In the lab, CaSi2B2O8 (Pnma) shows a refractive index of 1.633 (danburite, at 589 nm) and a size of the birefringence of 0.006 (danburite, single crystal, at 589 nm). r2SCANh predicts that CaSi₂B₂O₈ (space group Pnma) (remark: of the electrons alone, at long wavelengths) has an index of refraction (n) of 1.62 and an optical anisotropy Δn of 0.00483.

PBE+D3 predicts that double perovskite strontium yttrium tantalate has a high-frequency dielectric constant of 4.36.

revPBE predicts that half-Heusler BiPdEr has a C33 of 119 GPa, a C44 of 38.0 GPa and a C66 of 38.0 GPa.

rev-vdW-DF2 gives samarium chromite (SmCrO₃) (space group Pnma) a formation energy from the elements of -2.95 eV atom⁻¹.

Measurements on MnS2 (Pa-3) find a = 6.1 Å (pyrite, 294 K). PBE+D3 predicts that hauerite (manganese disulfide) (space group Pa3̄) has a unit cell dimension a of 5.463 Å.

In experiments on BiMn2O5 (Pbam), the bulk modulus is 138 GPa (synchrotron powder XRD in diamond anvil cell). r2SCAN+rVV10 gives BiMn2O5 (space group Pbam) an incompressibility of 157 GPa.

When Ba3GeS5 (Pnma) is measured, the volume is 27.49 Å³/atom (296 K, diffraction). r2SCAN+D4 gives Ba₃GeS₅ (space group Pnma) a mean atomic volume of 27.6 Å³/atom.

In the lab, LaN (Fm-3m) shows a volume of 18.62 Å³/atom (diffraction). HSEsol gives rock-salt LaN (space group Fm-3m) a mean atomic volume of 18.1 Å³/atom.

r2SCAN0 predicts that bismuth thiophosphate (BiPS₄) (space group Ibca) has a computed smallest direct band-gap energy E_g,dir of 3.38 eV.

In the lab, K2CrO4 (Pnma) shows a = 7.663, b = 5.922, c = 10.388 Å (diffraction, on the paper's own axes). HSEsol gives tarapacaite (potassium chromate) a unit cell dimension a of 7.573 Å, a lattice parameter b of 5.830 Å and a c-axis length of 10.304 Å.

r2SCANh predicts that sodium trititanate (Na₂Ti₃O₇) (space group P2₁/m) has a highest Γ phonon frequency (with NAC) of 977 cm^-1.

Measurements on Cs3Bi2Br9 (P-3m1) find a = 7.967, c = 9.842 Å (layered vacancy-ordered perovskite, 300 K, powder XRD). DFT (PBE) gives Cs3Bi2Br9 (space group P-3m1) a unit cell dimension a of 8.208 Å and a c-axis length of 10.120 Å.

In the lab, LiCl (Fm-3m) shows a formation enthalpy of -408.27 kJ/mol (powder, 298.15 K, solution calorimetry). revPBE+D3 gives rock-salt lithium chloride a formation energy from the elements of -2.02 eV atom⁻¹.

an optimally tuned hybrid gives α-MgH2 (space group P42/mnm) (on the r2SCAN structure) a computed E_g of 6.31 eV.

Experiment gives GaTe (C2/m) an electronic permittivity of 6.2. r2SCAN0 predicts that monoclinic gallium telluride (space group C2/m) has a high-frequency dielectric constant of 6.98.

When TlGaSe2 (C2/c) is measured, a = 10.772, b = 10.771, c = 15.636 Å (monoclinic layered, literature crystal structure, on the paper's own axes). vdW-DF-cx gives monoclinic thallium gallium diselenide (remark: it relaxed far from the starting structure) a unit cell dimension a of 10.754 Å, a lattice parameter b of 10.751 Å, a c-axis length of 15.587 Å and a unit cell parameter beta of 103.82 degrees.